Simulation summary

γ-MgH<sub>2</sub> (space group Pbcn), relaxed from Pca21; GW (G0W0@PBE); calculated bandgap energy 5.62 eV
AlAgK<sub>2</sub>Cl<sub>6</sub> (space group Fm-3m); GLLB-SC (remark: doubtful); orientationally averaged effective hole mass (harmonic average) 1.052 m_0
TaBiPb<sub>2</sub>O<sub>6</sub> (space group I4/m); MACE-MPA-0 (machine-learned potential); mean atomic volume 15.4 A^3/atom
Pt<sub>4</sub>GeSi (space group P-6m2); DFT (r2SCAN); D<sub>calc</sub> 15.89 g/cm3; mean nearest-neighbour distance 2.523 Å; lattice constant a 4.107 Å; lattice parameter c 6.305 Å; average distance from the Pt site to its first coordination shell 2.839 Å
NiAs-type AlP (space group P63/mmc), +1% biaxial strain in the (0001) plane; DFT (LDA); mean atomic volume 15.8 A^3/atom
Te5Se7 (space group P1), -1% biaxial strain in the (001) plane; r²SCAN+D3(BJ) (remark: doubtful: it relaxed to a cell whose proportions differ from the given one's by over 8%); elastic strain energy 0.771 meV atom⁻¹; average in-plane normal stress (+ tensile, − compressive) -0.404 GPa
CrNbC2 (space group R-3m); DFT (r2SCAN); electronic DOS in a window of about ±0.2 eV centered on the Fermi energy 0.388 states/eV per atom; Fermi-surface average of v<sub>F</sub> 4.720 10⁵ m/s; spin polarization near E<sub>F</sub> 26.75 %; maximum site-projected spin moment 2.357 μ_B
cubic WO<sub>3</sub>, ε_[001] = -1.5%, uniaxial; SevenNet-l3i5 (machine-learned potential); elastic strain energy 6.199 meV atom⁻¹; applied uniaxial stress (σ > 0 for tension) -9.402 GPa
WMo2Al (space group Ama2), -1.2% uniaxial strain along [001]; MACE-MPA-0 (machine-learned potential); elastic strain energy 2.082 meV atom⁻¹; applied uniaxial stress (σ > 0 for tension) -3.664 GPa
InSbSeTe<sub>2</sub>, two-dimensional structure, biaxial strain ε<sub>∥</sub> = -1%; DFT-PBE (remark: doubtful: the k-points may have missed a band edge, or a crossing of bands); E<sub>vac</sub> − E<sub>VBM</sub> 5.34 eV
GeSiN<sub>2</sub> (space group P3m1); PET-OMat-S+D3(BJ) (machine-learned potential); mean atomic volume 13.0 A^3/atom
V<sub>2</sub>O<sub>3</sub> (space group R-3m), ε<sub>biax</sub> = -1.6% in the (0001) plane; PET-MAD-S 1.6 (machine-learned potential); elastic strain energy 9.920 meV atom⁻¹; average in-plane normal stress (+ tensile, − compressive) -5.329 GPa
Hg<sub>4</sub>CsAs<sub>3</sub> (space group P4/mmm); DFT-PBE (remark: doubtful); mean atomic volume 29.4 A^3/atom
PdPt<sub>2</sub>Fe (space group Pmmm), same cell size and shape as FePt<sub>2</sub>Ni; DFT-PBE; electronic DOS in a window of about ±0.2 eV centered on the Fermi energy 0.928 states/eV per atom; Fermi-surface average of v<sub>F</sub> 3.767 10⁵ m/s; spin polarization near E<sub>F</sub> 4.50 %; maximum site-projected spin moment 2.957 μ_B
PtIrMn<sub>6</sub> (space group P-6m2); DFT-PBE; formation enthalpy -0.17 eV atom⁻¹
BaTiO3 (space group Amm2); DFT-PBEsol (remark: without LO-TO splitting); maximum zone-center phonon frequency (no LO-TO splitting) 520 1/cm [experimental value: highest zone-centre phonon = 532 cm⁻¹ (Raman scattering)]